DFT results

Formula	Symmetry	Case	Method	Remark	Result	observed
Hf4Al	I4/m	-	HISS	-	elastic constant C33 155.9 GPa; elastic constant C44 95.97 GPa; Poisson's ratio (Hill average) 0.279; longitudinal speed of sound in a polycrystal 3.993 km/s; transverse speed of sound in a polycrystal 2.210 km/s; elastic Debye temperature 264.4 K	-
Ge3S2Se4	P-3m1	-	DFT-LDA	-	elastic constant C33 32.62 GPa; elastic constant C44 10.75 GPa; Poisson's ratio (Hill average) 0.287	-
InTiPt6	P4/mmm	-	HSE06 hybrid DFT	-	elastic constant C33 313.9 GPa; elastic constant C44 105.8 GPa; Poisson's ratio (Hill average) 0.337; longitudinal speed of sound in a polycrystal 4.437 km/s; transverse speed of sound in a polycrystal 2.200 km/s; elastic Debye temperature 294.8 K	-
ScCoNiB2	I-4m2	-	DFT (PBEsol)	-	elastic constant C33 373.4 GPa; elastic constant C44 167.8 GPa; Drude plasma energy (mean over directions) 5.259 eV; Drude plasma energy (in the basal plane) 4.489 eV; Drude plasma energy (along c) 6.531 eV; resistivity times mean free path, ρλ (mean over directions) 9.693 10⁻¹⁶ Ω m²	-
B₃N₂P	P3m1	-	GFN1-xTB (tight binding)	-	elastic constant C33 697.3 GPa; elastic constant C44 194.8 GPa; Poisson's ratio (Hill average) 0.175; Vickers hardness (empirical estimate) 33.38 GPa; longitudinal speed of sound in a polycrystal 13.20 km/s; transverse speed of sound in a polycrystal 8.280 km/s	-
Nb₂SnSSe₅	P3m1	-	rVV10	-	elastic constant C33 47.65 GPa; elastic constant C44 11.16 GPa; Poisson's ratio (Hill average) 0.261	-
RbNaTeBr₆	P312	-	PBEsol+D4	-	elastic constant C33 9.47 GPa; elastic constant C44 5.99 GPa; Poisson's ratio (Hill average) 0.373; longitudinal speed of sound in a polycrystal 1.972 km/s; transverse speed of sound in a polycrystal 0.888 km/s; elastic Debye temperature 90.10 K	-
MoSiC2	P63mc	-	DFT (PBEsol)	-	elastic constant C33 453.3 GPa; elastic constant C44 75.94 GPa; Poisson's ratio (Hill average) 0.301; longitudinal speed of sound in a polycrystal 8.216 km/s; transverse speed of sound in a polycrystal 4.387 km/s; elastic Debye temperature 646.8 K	-
NaAgCdSnS4	I-4	-	DFT (PBEsol)	-	elastic constant C33 66.87 GPa; elastic constant C44 15.32 GPa; Poisson's ratio (Hill average) 0.378; longitudinal speed of sound in a polycrystal 3.963 km/s; transverse speed of sound in a polycrystal 1.758 km/s; elastic Debye temperature 202.2 K	-
Cu4SSeTe2	P3m1	-	DFT (PBEsol)	-	elastic constant C33 124.0 GPa; elastic constant C44 11.28 GPa; Poisson's ratio (Hill average) 0.429; longitudinal speed of sound in a polycrystal 3.800 km/s; transverse speed of sound in a polycrystal 1.343 km/s; elastic Debye temperature 165.1 K	-
Sn₃SSe₅	R3	-	rVV10	-	elastic constant C33 32.69 GPa; elastic constant C44 9.07 GPa; Poisson's ratio (Hill average) 0.288	-
Hf₂CO	P4/nmm	-	GAM	-	elastic constant C33 354.4 GPa; elastic constant C44 67.17 GPa; Poisson's ratio (Hill average) 0.270; longitudinal speed of sound in a polycrystal 5.028 km/s; transverse speed of sound in a polycrystal 2.822 km/s; elastic Debye temperature 405.4 K	-
Pd₃Se₂ (palladium selenide)	R32	-	DFT (PBEsol)	-	elastic constant C33 162.8 GPa; elastic constant C44 36.61 GPa; Poisson's ratio (Hill average) 0.354; longitudinal speed of sound in a polycrystal 4.236 km/s; transverse speed of sound in a polycrystal 2.015 km/s; elastic Debye temperature 255.9 K	-
MgLaAg₂Hg₂ intermetallic	P3̄m1	-	DFT (PBEsol)	-	elastic constant C33 77.44 GPa; elastic constant C44 3.42 GPa; Poisson's ratio (Hill average) 0.443	-
Sc3HgGa2	P4/mmm	-	HSE06 hybrid DFT	-	elastic constant C33 103.9 GPa; elastic constant C44 70.81 GPa; Poisson's ratio (Hill average) 0.286; longitudinal speed of sound in a polycrystal 4.583 km/s; transverse speed of sound in a polycrystal 2.508 km/s; elastic Debye temperature 308.2 K	-
ZrMoS4	R3m	-	GFN1-xTB (tight binding)	doubtful: it relaxed to a cell whose proportions differ from the given one's by over 8%	elastic constant C33 71.26 GPa; elastic constant C44 7.17 GPa; Poisson's ratio (Hill average) 0.330	-
CoNi₂InSb (cobalt nickel indium antimonide)	P3m1	-	DFT (PBEsol)	-	elastic constant C33 248.3 GPa; elastic constant C44 56.63 GPa; Drude plasma energy (mean over directions) 4.546 eV; Drude plasma energy (in the basal plane) 5.251 eV; Drude plasma energy (along c) 2.618 eV; resistivity times mean free path, ρλ (mean over directions) 9.723 10⁻¹⁶ Ω m²	-
TiIr4Al5	P4/mmm	-	DFT (PBEsol)	-	elastic constant C33 227.8 GPa; elastic constant C44 136.2 GPa; Poisson's ratio (Hill average) 0.272; longitudinal speed of sound in a polycrystal 5.465 km/s; transverse speed of sound in a polycrystal 3.059 km/s; elastic Debye temperature 421.8 K	-
LaPdAs (lanthanum palladium arsenide)	I4₁md	-	DFT (PBEsol)	-	elastic constant C33 191.7 GPa; elastic constant C44 31.60 GPa; Poisson's ratio (Hill average) 0.343; longitudinal speed of sound in a polycrystal 4.384 km/s; transverse speed of sound in a polycrystal 2.145 km/s; elastic Debye temperature 255.9 K	-
Y₂FeZnC (yttrium iron zinc carbide)	P4/mmm	-	DFT (PBEsol)	-	elastic constant C33 359.2 GPa; elastic constant C44 48.99 GPa; Poisson's ratio (Hill average) 0.256; longitudinal speed of sound in a polycrystal 5.870 km/s; transverse speed of sound in a polycrystal 3.361 km/s; elastic Debye temperature 429.2 K	-
Ca₄GeTe₅	I4/mmm	-	DFT (PBEsol)	-	elastic constant C33 101.4 GPa; elastic constant C44 17.51 GPa; Poisson's ratio (Hill average) 0.241; longitudinal speed of sound in a polycrystal 4.042 km/s; transverse speed of sound in a polycrystal 2.360 km/s; elastic Debye temperature 250.3 K	-
BaCu₂GaS₄ (barium copper gallium sulfide)	I4̄2m	-	DFT (PBEsol)	-	elastic constant C33 66.40 GPa; elastic constant C44 22.04 GPa; Poisson's ratio (Hill average) 0.344; longitudinal speed of sound in a polycrystal 4.545 km/s; transverse speed of sound in a polycrystal 2.216 km/s; elastic Debye temperature 271.5 K	-
YCu₂Si₂ (yttrium copper silicide)	I4/mmm	-	DFT (PBEsol)	-	elastic constant C33 220.2 GPa; elastic constant C44 94.54 GPa; Poisson's ratio (Hill average) 0.247; longitudinal speed of sound in a polycrystal 6.252 km/s; transverse speed of sound in a polycrystal 3.626 km/s; elastic Debye temperature 482.6 K	-
K5AgO2S	P4/mmm	-	DFT (PBEsol)	-	elastic constant C33 69.61 GPa; elastic constant C44 7.62 GPa; Poisson's ratio (Hill average) 0.304; longitudinal speed of sound in a polycrystal 4.152 km/s; transverse speed of sound in a polycrystal 2.205 km/s; elastic Debye temperature 244.3 K	-
Ca₂RhN₂ (calcium rhodium nitride)	I4/mmm	-	DFT (PBEsol)	-	elastic constant C33 244.5 GPa; elastic constant C44 46.80 GPa; Drude plasma energy (mean over directions) 3.166 eV; Drude plasma energy (in the basal plane) 2.839 eV; Drude plasma energy (along c) 3.735 eV; resistivity times mean free path, ρλ (mean over directions) 15.16 10⁻¹⁶ Ω m²	-
Sr2SF2	P-3m1	-	vdW-DF-C09	-	elastic constant C33 112.2 GPa; elastic constant C44 41.43 GPa; Poisson's ratio (Hill average) 0.271; longitudinal speed of sound in a polycrystal 5.252 km/s; transverse speed of sound in a polycrystal 2.942 km/s; elastic Debye temperature 357.2 K	-
TiTa₅Pt₂ intermetallic	P4̄m2	-	DFT (PBEsol)	-	elastic constant C33 447.3 GPa; elastic constant C44 86.22 GPa; Poisson's ratio (Hill average) 0.293; longitudinal speed of sound in a polycrystal 4.801 km/s; transverse speed of sound in a polycrystal 2.598 km/s; elastic Debye temperature 337.9 K	-
IrIn₂ intermetallic	I4/mcm	-	DFT (PBEsol)	-	elastic constant C33 191.7 GPa; elastic constant C44 47.55 GPa; Poisson's ratio (Hill average) 0.327; longitudinal speed of sound in a polycrystal 3.834 km/s; transverse speed of sound in a polycrystal 1.944 km/s; elastic Debye temperature 240.5 K	-
BaPbWO₆ (barium lead tungsten oxide)	P312	-	HSE06 hybrid DFT	-	elastic constant C33 80.86 GPa; elastic constant C44 25.17 GPa; Poisson's ratio (Hill average) 0.340; longitudinal speed of sound in a polycrystal 4.131 km/s; transverse speed of sound in a polycrystal 2.032 km/s; elastic Debye temperature 267.2 K	-
CaMg₂Sb₂ (calcium magnesium antimonide)	P3̄m1	pressurized to 4 GPa	DFT (PBEsol)	-	elastic constant C33 87.21 GPa; elastic constant C44 37.49 GPa; Poisson's ratio (Hill average) 0.271; longitudinal speed of sound in a polycrystal 4.849 km/s; transverse speed of sound in a polycrystal 2.720 km/s; elastic Debye temperature 305.3 K	CaMg2Sb2 (P-3m1) at ambient pressure: longitudinal speed of sound = 4.33 km/s (polycrystal), transverse speed of sound = 2.716 km/s (polycrystal)
Pt₂CuAl₃ intermetallic	P3̄m1	-	DFT (PBEsol)	-	elastic constant C33 300.1 GPa; elastic constant C44 51.60 GPa; Poisson's ratio (Hill average) 0.358; longitudinal speed of sound in a polycrystal 4.836 km/s; transverse speed of sound in a polycrystal 2.273 km/s; elastic Debye temperature 317.1 K	-
InGa₂B₂Bi₅	R3m	-	DFT (PBEsol)	-	elastic constant C33 97.06 GPa; elastic constant C44 20.37 GPa; Poisson's ratio (Hill average) 0.313; longitudinal speed of sound in a polycrystal 3.139 km/s; transverse speed of sound in a polycrystal 1.637 km/s; elastic Debye temperature 179.2 K	-